Calculated properties

## monoclinic CaLuCo2Ge2 (C2/m, monoclinic)
PBEsol results
a: 7.183 Å
lattice constant b: 4.140 Å
unit-cell parameter c: 7.057 Å
ρ_calc: 7.567 g/cm³
average nearest-neighbor distance: 2.575 Å
avg. distance from Lu to its 12 NNs: 2.804 Å

## ZrSiO4 (I41/amd)
r²SCAN results
a: 6.624 Å
unit-cell parameter c: 5.989 Å
ρ_calc: 4.634 g/cm³
average nearest-neighbor distance: 1.709 Å
shortest O–neighbor distance in the first coordination shell: 1.624 Å
maximum first-shell bond length around oxygen: 1.624 Å
observed: a = 6.604, c = 6.006 Å (zircon, natural, annealed 1 h at 1100 C in borate flux, X-ray powder diffraction), density 4.56 g/cm³ (zircon)

## PtPd (P-6m2)
r²SCAN results
a: 2.738 Å
unit-cell parameter c: 4.683 Å
ρ_calc: 16.46 g/cm³
average nearest-neighbor distance: 2.738 Å

## tetragonal V3Al (P4/mmm, tetragonal)
r²SCAN results
a: 3.067 Å
unit-cell parameter c: 5.848 Å
ρ_calc: 5.429 g/cm³
average nearest-neighbor distance: 2.578 Å

## rhombohedral La2Se2S (R-3m, rhombohedral)
r2SCAN+D3(BJ) results
a: 4.394 Å
unit-cell parameter c: 28.48 Å
ρ_calc: 4.893 g/cm³
average nearest-neighbor distance: 2.922 Å
avg. distance from Se to its 3 NNs: 2.873 Å

## trigonal HfPtSSe3 (P3m1, trigonal)
r2SCAN+D3(BJ) results
a: 3.694 Å
unit-cell parameter c: 11.62 Å
ρ_calc: 7.772 g/cm³
average nearest-neighbor distance: 2.545 Å
shortest Se–neighbor distance in the first coordination shell: 2.505 Å
maximum first-shell bond length around selenium: 2.668 Å

## trigonal calcium bismuthide (P-3m1, trigonal)
PBEsol results
a: 5.308 Å
unit-cell parameter c: 6.920 Å
ρ_calc: 5.292 g/cm³
average nearest-neighbor distance: 3.203 Å

## tetragonal LaPtAs (I41md, tetragonal)
r²SCAN results
a: 4.242 Å
unit-cell parameter c: 15.16 Å
ρ_calc: 9.953 g/cm³
average nearest-neighbor distance: 2.734 Å

## cubic ordered GaSb0.75P0.25 (P-43m, cubic)
r²SCAN results
a: 5.962 Å
ρ_calc: 5.291 g/cm³
average nearest-neighbor distance: 2.512 Å
shortest Sb–neighbor distance in the first coordination shell: 2.632 Å
maximum first-shell bond length around antimony: 2.632 Å

## SnGe3SeTe3 (Pm), -1.5% biaxial strain in the (001) plane
r2SCAN+rVV10 results
a: 4.663 Å
lattice constant b: 4.049 Å
unit-cell parameter c: 11.70 Å
ρ_calc: 6.003 g/cm³
average nearest-neighbor distance: 2.694 Å
shortest Ge–neighbor distance in the first coordination shell: 2.518 Å

## monoclinic Ga2S2Te (Cc, monoclinic), -1.5% [100] uniaxial strain
HSE06 results
a: 11.46 Å
lattice constant b: 7.122 Å
unit-cell parameter c: 7.476 Å
ρ_calc: 4.211 g/cm³
maximum first-shell bond length around sulfur: 2.359 Å
avg. transverse strain εT: 0.263 %

## monoclinic Ta2Se3 (P21/m, monoclinic), +2.4% (100) biaxial strain
r²SCAN results
a: 6.590 Å
lattice constant b: 3.508 Å
unit-cell parameter c: 9.494 Å
ρ_calc: 9.424 g/cm³
average nearest-neighbor distance: 2.580 Å
shortest Ta–neighbor distance in the first coordination shell: 2.515 Å
observed: Ta2Se3 (P21/m): a = 6.495, b = 3.408, c = 9.206 Å (cell quoted from ICSD 42982, on the paper's own axes); unstrained Ta2Se3 (Mo2S3 type, P21/m): density 10.04 g/cm³ (X-ray density, X-ray diffraction)

## tetragonal RuCo2Si3 (P4/mmm, tetragonal)
PBEsol results
a: 2.861 Å
unit-cell parameter c: 8.132 Å
ρ_calc: 7.566 g/cm³
average nearest-neighbor distance: 2.419 Å

## Ga3AlSb4 (Amm2)
r²SCAN results
a: 4.349 Å
lattice constant b: 8.692 Å
unit-cell parameter c: 12.27 Å
ρ_calc: 5.177 g/cm³
average nearest-neighbor distance: 2.657 Å
avg. distance from Sb to its 4 NNs: 2.661 Å

## tetragonal AlBN2 (P-4m2, tetragonal), pressurized to 5 GPa
r²SCAN results
a: 2.780 Å
unit-cell parameter c: 8.159 Å
ρ_calc: 3.466 g/cm³
average nearest-neighbor distance: 1.703 Å
shortest Al–neighbor distance in the first coordination shell: 1.819 Å
maximum first-shell bond length around aluminum: 1.826 Å

## hexagonal MgCu6In (P-6m2, hexagonal)
r²SCAN results
a: 5.350 Å
unit-cell parameter c: 4.325 Å
ρ_calc: 8.060 g/cm³
average nearest-neighbor distance: 2.575 Å